HfNb2N3 in P-3m1, on the lattice of TiNb2N3 by PBEsol => DOS within ~0.2 eV of EF 0.404 states/eV per atom
Cu2Sb in P4/nmm, +1.5% biaxial strain in the (001) plane by PBE => DOS within ~0.2 eV of EF 0.319 states/eV per atom, ΔE vs. the undeformed cell 3.130 meV/atom, mean in-plane stress (negative in compression) 1.748 GPa
SbVAs2I2 in P-6m2 by LAK => DOS within ~0.2 eV of EF 0.507 states/eV per atom, spin polarization P close to the Fermi level 34.58 %, maximum local spin moment 1.208 Bohr magnetons
Co₂FePd in P4mm, +2.4% equibiaxial strain in (110) by PW91 => DOS within ~0.2 eV of EF 0.852 states/eV per atom, ⟨vF⟩ 3.398 10⁵ m/s, spin polarization P close to the Fermi level -63.29 %, maximum local spin moment 2.857 Bohr magnetons
Al₂In in I4/mmm, 4 GPa by revPBE (remark: doubtful) => DOS within ~0.2 eV of EF 0.395 states/eV per atom
S₂Ta, two-dimensional crystal by PBE => DOS within ~0.2 eV of EF 0.524 states/eV per atom, in-plane ⟨Y2D⟩ 90.91 N/m
beta-Ti by r²SCAN => DOS within ~0.2 eV of EF 2.223 states/eV per atom, ⟨vF⟩ 3.027 10⁵ m/s
BeCu₂Ni in P4/mmm, cell parameters taken from NiCu₂Zn by PBE => DOS within ~0.2 eV of EF 0.312 states/eV per atom, ⟨vF⟩ 6.139 10⁵ m/s, maximum local spin moment 0.000 Bohr magnetons
hcp Os, +2.25% equibiaxial strain in (0001) by r²SCAN => DOS within ~0.2 eV of EF 0.567 states/eV per atom, ⟨vF⟩ 7.934 10⁵ m/s, ΔE vs. the undeformed cell 36.39 meV/atom, mean in-plane stress (negative in compression) 17.39 GPa
ZrPdTe4 in P-3m1 by r2SCAN+rVV10 => DOS within ~0.2 eV of EF 0.283 states/eV per atom
Cd₃S₂Se in I4/mmm by PBEsol (remark: doubtful) => DOS within ~0.2 eV of EF 0.095 states/eV per atom
Si₂WZr in Pmc2₁, cell parameters taken from WTiSi₂ by LAK => DOS within ~0.2 eV of EF 0.536 states/eV per atom
CoNiSnZn in P4mm, -1.2% equibiaxial strain in (001) by PBE => DOS within ~0.2 eV of EF 0.518 states/eV per atom, spin polarization P close to the Fermi level 1.94 %, maximum local spin moment 0.718 Bohr magnetons, ΔE vs. the undeformed cell 2.365 meV/atom, mean in-plane stress (negative in compression) -2.025 GPa
Ag2CuSn in P-6m2, at 4 GPa by MS2 => DOS within ~0.2 eV of EF 0.327 states/eV per atom
Co₄Ge₄HfZr in Cmmm by PBE => DOS within ~0.2 eV of EF 0.666 states/eV per atom
β′-AuZn by PBE => DOS within ~0.2 eV of EF 0.238 states/eV per atom
AuScSi in P6̄m2, -1% equibiaxial strain in (0001) by PBEsol (remark: doubtful: the average over energy may be far from the value at the Fermi level itself, and can even change the other way) => DOS within ~0.2 eV of EF 0.374 states/eV per atom
CuLi in R3̄m by PBEsol => DOS within ~0.2 eV of EF 0.332 states/eV per atom
SiZr in P6₃/mmc by LDA (remark: doubtful: the k-mesh, or the interpolation on it, may be too coarse) => DOS within ~0.2 eV of EF 0.361 states/eV per atom, ⟨vF⟩ 4.030 10⁵ m/s
GaGe₂SbTe₅ in P3m1 by PBEsol+SOC => DOS within ~0.2 eV of EF 0.317 states/eV per atom
O₅RuW in I4mm by LDA => DOS within ~0.2 eV of EF 0.729 states/eV per atom, maximum local spin moment 0.001 Bohr magnetons
B₄MnV in Pmmm, +2.4% equibiaxial strain in (100) by PBE => DOS within ~0.2 eV of EF 0.469 states/eV per atom, spin polarization P close to the Fermi level 12.45 %, maximum local spin moment 1.827 Bohr magnetons, ΔE vs. the undeformed cell 15.61 meV/atom, mean in-plane stress (negative in compression) 13.09 GPa
simple cubic Sb, 6 GPa by r²SCAN (remark: doubtful) => DOS within ~0.2 eV of EF 0.414 states/eV per atom
AuInSn in Cm, +2% equibiaxial strain in (001) by PW91 => DOS within ~0.2 eV of EF 0.330 states/eV per atom
CeZr in R3̄m, +0.5% equibiaxial strain in (0001) by RPBE => DOS within ~0.2 eV of EF 2.293 states/eV per atom, ⟨vF⟩ 2.767 10⁵ m/s
Fe₂Si₂Y in I4/mmm, -1% equibiaxial strain in (001) by PBEsol => DOS within ~0.2 eV of EF 0.986 states/eV per atom, ΔE vs. the undeformed cell 2.395 meV/atom, mean in-plane stress (negative in compression) -2.388 GPa
As₂CaPd₂ in I4/mmm, +1% equibiaxial strain in (001) by LDA => DOS within ~0.2 eV of EF 0.365 states/eV per atom
O₃V₂ in R3̄m by PBEsol => DOS within ~0.2 eV of EF 0.424 states/eV per atom
GeSi₃Ti₂V₂ in Pm, +2% strain along the [010] axis, no transverse cell relaxation by PBE => DOS within ~0.2 eV of EF 0.756 states/eV per atom, ΔE vs. the undeformed cell 4.189 meV/atom, longitudinal stress in uniaxial tension (+) or compression (−) 4.683 GPa
B₂Mn in P6/mmm, -2.4% equibiaxial strain in (112̄0) by r²SCAN (remark: not the ground state) => DOS within ~0.2 eV of EF 0.431 states/eV per atom, ⟨vF⟩ 3.940 10⁵ m/s, spin polarization P close to the Fermi level 27.28 %, maximum local spin moment 2.543 Bohr magnetons [measured: unstrained B2Mn (P6/mmm): ordered moment = 2.6 μB (for Mn, by neutron diffraction)]
AlB3N3As in P3m1, at 4 GPa by revPBE+D3(BJ) => DOS within ~0.2 eV of EF 0.209 states/eV per atom
Cl₃Fe₂N₃Sc₂ in P6̄m2 by r²SCAN (remark: not the ground state) => DOS within ~0.2 eV of EF 0.227 states/eV per atom, spin polarization P close to the Fermi level -58.44 %, maximum local spin moment 3.623 Bohr magnetons